First-principles data

Q: What does hybrid DFT (HSE06) give for the v_Zn× defect (site 2 of 2) in orthorhombic BeZn₃S₂Se₂ [Cmm2] (32-atom simulation cell)?
A: The calculated maximum gap around the Fermi energy is 3.156 eV and the calculated gap between the highest occupied and lowest unoccupied levels is 0.000 eV.

Q: What does evGW@r2SCAN give for monoclinic BiTeO₃I [P2₁/c]?
A: The calculated maximum gap around the Fermi energy is 4.511 eV and the calculated gap between the highest occupied and lowest unoccupied levels is 4.511 eV.

Task: estimate the DFT (PBEsol) result for triclinic Ba₂ZnSi₂SO₆ [P1] (dopants far apart).
Answer: calculated maximum gap around the Fermi energy 3.646 eV and calculated gap between the highest occupied and lowest unoccupied levels 3.646 eV

Task: estimate the DFT (r2SCAN) result for the Cl_Se defect in rhombohedral Pb₄SSeTe₂ [R3̄m] (1 out of 4).
Answer: calculated maximum gap around the Fermi energy 0.688 eV and calculated gap between the highest occupied and lowest unoccupied levels 0.000 eV

Task: estimate the hybrid DFT (HSE06) result for the v_Pb× defect (site 2 of 2) in orthorhombic InPb₂I₅ [Fmmm] (32-atom simulation cell).
Answer: calculated maximum gap around the Fermi energy 2.172 eV and calculated gap between the highest occupied and lowest unoccupied levels 0.000 eV

Experimentally, Al3GaN4 (alloy, P63mc) has a band gap of 5.2 eV (film, doped, 295 K, photoluminescence).
Task: estimate the hybrid DFT (HSE06) result for the v_N× defect (site 4 of 4) in trigonal Al₃GaN₄ [P3m1] (32-atom simulation cell) (remark: doubtful).
Answer: calculated maximum gap around the Fermi energy 2.787 eV, net spin magnetization integrated over the cell 0.500 Bohr magnetons and maximum site-projected spin moment 0.039 Bohr magnetons

Q: What does DFT-LDA give for the Nb_Zr defect in orthorhombic K₂Li₂ZrTe₄ [C222] (1 out of 4)?
A: The calculated maximum gap around the Fermi energy is 0.998 eV and the calculated gap between the highest occupied and lowest unoccupied levels is 0.105 eV.

Experiment gives undoped BaMoO4 (I41/a) a band gap of 4.43 eV (Urbach fit of absorption edge).
Q: What does mTASK give for the Pt_Mo defect in scheelite-type barium molybdate (1 out of 4)?
A: The calculated maximum gap around the Fermi energy is 1.806 eV and the calculated gap between the highest occupied and lowest unoccupied levels is 1.806 eV.

When undoped Ag2SeO3 (P21/c) is measured, the band gap is 3.72 eV (powder, diffuse reflectance).
Q: What does MGGAC give for the P_O defect (site 3 of 3) in monoclinic silver selenite (Ag₂SeO₃) [P2₁/c] (with 4.17% phosphorus)?
A: The calculated maximum gap around the Fermi energy is 1.598 eV and the calculated gap between the highest occupied and lowest unoccupied levels is 0.230 eV.

Q: What does DD-RSH-CAM give for a neutral S vacancy (site 1 of 7) in Hf3ZrS7Se [Pm] (24-atom cell) (remark: doubtful)?
A: The calculated maximum gap around the Fermi energy is 1.123 eV and the net spin magnetization integrated over the cell is 0.000 Bohr magnetons.

Task: estimate the MN15 result for the Cr_Pt defect in pyrite-type platinum pernitride (1 out of 8) (remark: doubtful: the moment doesn't fit the electron count, so bands are partly filled on this k-mesh).
Answer: calculated maximum gap around the Fermi energy 2.290 eV, calculated gap between the highest occupied and lowest unoccupied levels 0.000 eV, net spin magnetization integrated over the cell 3.25 Bohr magnetons and maximum site-projected spin moment 3.092 Bohr magnetons

Q: What does r2SCANh give for a neutral Li interstitial in Cu2MnSiSe4 [I-42m] (32-atom cell) (remark: doubtful: the moment doesn't fit the electron count, so bands are partly filled on this k-mesh)?
A: The calculated maximum gap around the Fermi energy is 1.124 eV, the calculated gap between the highest occupied and lowest unoccupied levels is 0.000 eV, the net spin magnetization integrated over the cell is 19.25 Bohr magnetons and the maximum site-projected spin moment is 4.400 Bohr magnetons.

Task: estimate the PBEsol+D3 result for Cu substituting for Zn (site 2 of 2) in Zn2SnGeP4 [I-4] (25% Cu).
Answer: calculated maximum gap around the Fermi energy 0.856 eV and calculated gap between the highest occupied and lowest unoccupied levels 0.000 eV

Q: What does hybrid DFT (HSE06) give for the Clᵢ× defect in trigonal RbNiInCl₆ [P312] (27-atom simulation cell)?
A: The calculated maximum gap around the Fermi energy is 2.987 eV, the calculated gap between the highest occupied and lowest unoccupied levels is 1.403 eV, the net spin magnetization integrated over the cell is 7 Bohr magnetons and the maximum site-projected spin moment is 1.663 Bohr magnetons.

Q: What does HISS give for the N_O defect in tetragonal LuSb₂O₄Cl [P4/mmm] (1 out of 16)?
A: The calculated maximum gap around the Fermi energy is 1.579 eV, the net spin magnetization integrated over the cell is 1 Bohr magnetons and the maximum site-projected spin moment is 0.367 Bohr magnetons.

Q: What does hybrid DFT (HSE06) give for trigonal K₃NaFe₂O₈ [P3̄m1]?
A: The calculated maximum gap around the Fermi energy is 3.304 eV, the calculated gap between the highest occupied and lowest unoccupied levels is 3.304 eV and the maximum site-projected spin moment is 1.476 Bohr magnetons.